{"formula": "intermetallic La2Zn7Ga", "sg": "P-4m2", "xc": "OFR2", "electronic density of states near the Fermi level (within about 0.4 eV) [states/eV per atom]": 0.566}
{"formula": "neodymium nickel phosphide NdNi2P2", "sg": "I4/mmm", "case": "Ca(Nd) center, 1 of 5 replaced", "xc": "BEEF-vdW", "electronic density of states near the Fermi level (within about 0.4 eV) [states/eV per atom]": 0.855, "spin polarization near the Fermi level [%]": 47.35, "net spin magnetic moment per cell [μ_B]": 13.05, "maximum atom-resolved spin moment [μ_B]": 3.015}
{"formula": "intermetallic SrMgPt2Sn", "sg": "I-4m2", "case": "(100)-oriented surface, 4.3 Å thick", "xc": "DFT-HSE06", "remark": "doubtful: it includes the strain energy of another functional's geometry", "surface energy per unit area [J m⁻²]": 1.0}
{"formula": "intermetallic BaIr2Ga9", "sg": "P6/mmm", "case": "Pt(Ir) center, 1 of 4 replaced", "xc": "DFT-PBEsol", "substitution energy [eV]": 0.2}
{"formula": "HgGeTe", "sg": "P3m1", "xc": "MS-PBEl", "electronic density of states near the Fermi level (within about 0.4 eV) [states/eV per atom]": 0.262}
{"formula": "Sb2SSe2", "sg": "R3m", "case": "2D sheet, 3 ML", "experimental value": "Sb2SSe2 (alloy, Pnma): band gap = 1.25 eV (nanostructure, optical absorption)", "xc": "HSE06+D3", "calculated minimum direct band gap [eV]": 0.415}
{"formula": "Ti2Nb2C3N", "sg": "R-3m", "xc": "DFT-PBEsol", "softest optical mode frequency at q = 0 (negative if unstable) [cm-1]": 144.3}
{"formula": "NiCuSn2", "sg": "Pmma", "xc": "DFT (LDA)", "electronic density of states near the Fermi level (within about 0.4 eV) [states/eV per atom]": 0.488}
{"formula": "strontium technetium oxide SrTcO3", "sg": "C2/m", "xc": "DFT-r2SCAN", "calculated energy gap [eV]": 0.6}
{"formula": "SrPd4Ag", "sg": "F-43m", "case": "neutral Pd vacancy, 24-atom cell, from the pure elements", "xc": "DFT-r2SCAN", "formation energy E_f [eV]": 1.4}
{"formula": "intermetallic Ti5Ir6Zn", "sg": "Immm", "case": "(001)-oriented surface, 12.3 Å thick", "xc": "DFT-r2SCAN", "surface energy per unit area [J m⁻²]": 2.6}
{"formula": "intermetallic U3Ru2NiAl3", "sg": "P31m", "case": "neutral U(i) center, periodic cell with 27 atoms", "xc": "DFT-PBEsol", "maximum host-atom displacement [Å]": 0.765}
{"formula": "intermetallic WCr3", "sg": "P4/mmm", "case": "neutral V(Cr) center (next to 8 Cr), periodic cell with 32 atoms", "xc": "r²SCAN+rVV10", "remark": "doubtful", "electronic density of states near the Fermi level (within about 0.4 eV) [states/eV per atom]": 0.393, "spin polarization near the Fermi level [%]": -36.88, "net spin magnetic moment per cell [μ_B]": 4.994, "maximum atom-resolved spin moment [μ_B]": 2.694}
{"formula": "Ga2NP", "sg": "Cm", "case": "neutral V(N) center (site 2 of 3), periodic cell with 24 atoms", "xc": "DFT-PBEsol", "electronic density of states near the Fermi level (within about 0.4 eV) [states/eV per atom]": 0.130}
{"formula": "Cr3Si-type Nb3Al", "case": "W(Al) center, 1 of 8 replaced", "xc": "r²SCAN+SOC", "electronic density of states near the Fermi level (within about 0.4 eV) [states/eV per atom]": 1.076}
{"formula": "intermetallic FeRh4Ni", "sg": "Pm", "xc": "DFT-PBEsol", "calculated energy gap [eV]": 0.0}